Computed values

1. AlTaO4 in C2/m: r²SCAN+D3(BJ)-ATM volume per atom 11.7 Å³/atom; vs lab value: volume = 11.73 Å³/atom (diffraction)
2. 3C-SiC in F-43m, (110) surface, 9.3 Å film, hydrogen-capped: DFT (PBEsol) ionisation energy 5.09 eV
3. orthorhombic CdZnGeO4 in Pmma, No. 51: MACE-MPA-0+D3(BJ) (machine-learned potential) volume per atom 12.0 Å³/atom
4. tetragonal YFe2Si2 (100) in I4/mmm, No. 139, 3.9 Å film: SevenNet-0 (machine-learned potential) surface energy σ 1.78 J m-2